{"compound": "Sn2CuO2Cl2", "space_group": "C2/m, #12", "method": "r2SCAN+rVV10", "volume [Å³/atom]": 18.7}
{"compound": "Au2Ag2SnSb", "space_group": "R3m, #160", "method": "GGA-PBEsol", "remark": "without LO-TO splitting", "highest zone-center phonon [cm-1]": 156}
{"compound": "CaAg2S2", "space_group": "P-3m1, #164", "method": "PBE0+SOC", "theoretical band gap [eV]": 2.62}
{"compound": "Rh2In3", "space_group": "P-3m1, #164", "method": "vdW-DF-cx", "remark": "without LO-TO splitting", "highest zone-center phonon [cm-1]": 200}
{"compound": "Hf4GeC2S", "space_group": "P-6m2, #187", "method": "HSEsol", "theoretical band gap [eV]": 0.00}
{"compound": "Al2Se2Te", "space_group": "I41md", "system": "-3% uniaxial strain along [100]", "method": "r²SCAN", "lowest optical phonon at the zone centre (negative if imaginary) [cm⁻¹]": 51.60, "mean electronic relative permittivity": 5.412, "long-wavelength refractive index (mean over directions)": 2.326}
{"compound": "rhombohedral InSe", "system": "[1-100]–[0001] shear strain: +1.5%", "method": "PBEsol+D3", "energy relative to the unstrained cell [meV/atom]": 0.280, "shear stress [GPa]": 0.220}
{"compound": "Zr3NbPd2", "space_group": "P4/mmm", "method": "AM05", "remark": "doubtful: it includes the strain energy of another functional's geometry", "formation energy [eV/atom]": -0.40}
{"compound": "Co3In2Ge2", "space_group": "Immm, #71", "method": "HSE", "density of states within about 0.2 eV of the Fermi level [states/eV per atom]": 0.249}
{"compound": "TaGaF6", "space_group": "Fm-3m", "method": "r2SCANh", "volume [Å³/atom]": 23.3}
{"compound": "Ga2SiSe", "space_group": "I-42d", "system": "-1% biaxial strain in the (100) plane", "method": "GGA-PBEsol", "volume [Å³/atom]": 22.7}
{"compound": "Ga2Te2BrI", "space_group": "Cm, #8", "method": "optPBE-vdW", "electron effective mass [m_e]": 0.42}
{"compound": "AgLiZnTe2", "space_group": "P3m1, #156", "method": "SevenNet-l3i5 (machine-learned potential)", "volume [Å³/atom]": 25.5}
{"compound": "Hg3Al3S3I2Br", "space_group": "P31m, #157", "method": "optB88-vdW", "bulk modulus [GPa]": 21}
{"compound": "Rh2PdZn3", "space_group": "P4/mmm", "system": "+1% biaxial strain in the (100) plane", "method": "HSE12s", "density of states within about 0.2 eV of the Fermi level [states/eV per atom]": 0.292, "energy relative to the unstrained cell [meV/atom]": 1.920, "mean in-plane stress, positive in tension [GPa]": 2.226}
{"compound": "Y3Sc3AuSi2", "space_group": "P-62m, #189", "method": "GGA-PBEsol", "remark": "without LO-TO splitting", "highest zone-center phonon [cm-1]": 270}
{"compound": "In2GaBAs4", "space_group": "Pmm2, #25", "method": "GW (G₀W₀@r2SCAN)", "theoretical band gap [eV]": 0.51}
{"compound": "Cu2SnTe3", "space_group": "Imm2, #44", "system": "under biaxial strain of +0.8% in the (001) plane", "method": "r²SCAN", "lattice constant a [Å]": 4.397, "lattice constant b [Å]": 13.09, "lattice constant c [Å]": 6.024, "density [g/cm³]": 6.022, "mean distance to the nearest neighbour [Å]": 2.616, "shortest distance from Te to its first shell of neighbours [Å]": 2.578, "experiment": "Cu2SnTe3 (Imm2): a = 4.274, b = 12.833 Å (powder XRD, on the paper's own axes); unstrained Cu2SnTe3 (phase not stated): density = 6.23 g/cm³ (directly measured, not X-ray)"}
{"compound": "Ti3S2O4", "space_group": "C2/m", "method": "r2SCAN+D3(BJ)", "volume [Å³/atom]": 15.2}
{"compound": "Ca3YAl8", "space_group": "P3m1, #156", "method": "r²SCAN", "volume [Å³/atom]": 20.9}
{"compound": "TaVTi4Ga2", "space_group": "I4/mmm, #139", "system": "in the unit cell of TaVMn4Ga2", "method": "r²SCAN", "lowest optical phonon at the zone centre (negative if imaginary) [cm⁻¹]": -39.44}
{"compound": "Y4Cu4O4SSe3", "space_group": "P4mm", "method": "GGA-PBEsol", "lowest optical phonon at the zone centre (negative if imaginary) [cm⁻¹]": 56.50, "mean electronic relative permittivity": 7.957, "mean lattice thermal conductivity at 300 K [W/(m K)]": 2.091, "lattice thermal conductivity across the c axis at 300 K [W/(m K)]": 2.736, "mean lattice thermal conductivity at 300 K with a single isotope of each element [W/(m K)]": 2.098, "long-wavelength refractive index (mean over directions)": 2.821}
{"compound": "Al5InAs6", "space_group": "P-31m, #162", "system": "-1% uniaxial deformation along [1-100]", "method": "PET-OMat-S (machine-learned potential)", "remark": "without LO-TO splitting", "highest zone-center phonon [cm-1]": 284}
{"compound": "CCl2F2", "space_group": "Fdd2, #43", "system": "1.5 GPa", "method": "rVV10", "theoretical band gap [eV]": 5.24}
{"compound": "NiGe", "space_group": "Pmmn, #59", "method": "LDA", "volume [Å³/atom]": 12.5, "experiment": "NiGe (Pnma): volume = 13.40 Å³/atom (diffraction)"}
{"compound": "LuIr", "space_group": "P6_3/mmc, #194", "system": "+1.2% uniaxial deformation along [0001]", "method": "GGA-PBEsol", "density of states within about 0.2 eV of the Fermi level [states/eV per atom]": 0.941, "mean Fermi velocity [10⁵ m/s]": 3.588, "energy relative to the unstrained cell [meV/atom]": 1.148, "uniaxial stress, positive in tension [GPa]": 1.166}
{"compound": "ScAl2N3", "space_group": "Imm2, #44", "method": "r²SCAN", "volume [Å³/atom]": 11.7}
{"compound": "CsK2Au3Br6", "space_group": "C2/m", "method": "GGA-PBEsol", "formation energy [eV/atom]": -0.97}
{"compound": "Nb4Se5STe2", "space_group": "P1, #1", "method": "rVV10", "remark": "without LO-TO splitting", "highest zone-center phonon [cm-1]": 323}
{"compound": "AlB4P4Sb", "space_group": "Imm2, #44", "method": "r²SCAN", "density of states within about 0.2 eV of the Fermi level [states/eV per atom]": 0.022, "shear modulus (Hill average) [GPa]": 108.3, "Young's modulus (Hill average) [GPa]": 255.1, "Poisson's ratio (Hill average)": 0.178, "Vickers hardness (empirical estimate) [GPa]": 16.36, "longitudinal speed of sound in a polycrystal [km/s]": 8.733}
{"compound": "Nb2CuAg3", "space_group": "P-6m2, #187", "method": "MACE-MPA-0 (machine-learned potential)", "volume [Å³/atom]": 16.6}
{"compound": "HfZr3Cu2", "space_group": "P4mm, #99", "method": "mBEEF", "volume [Å³/atom]": 18.8}